Calculations on cubic potassium silicofluoride in Fm-3m, no. 225 (under biaxial strain of +3% in the (001) plane) with GGA-PBEsol yield a calculated energy gap of 6.92 eV. Experiment gives unstrained K2SiF6 (Fm-3m) an optical gap of 9.6 eV (powder, 7.3 K, exciton peak in synchrotron VUV luminescence excitation spectrum). Calculations on GeHfO3 in Pm-3m, no. 221 with GGA-PBEsol yield a calculated energy gap of 1.42 eV. Calculations on YSc2GaN4 in Cm (at 16 GPa) with GLLB-SC yield a calculated energy gap of 1.95 eV. With HSE06@PBE, we obtain for t-hafnium dioxide (at a pressure of 6 GPa) a calculated energy gap of 6.40 eV. As measured, HfO2 (amorphous) at ambient pressure has a band gap of 5.7 eV (electron energy loss spectroscopy).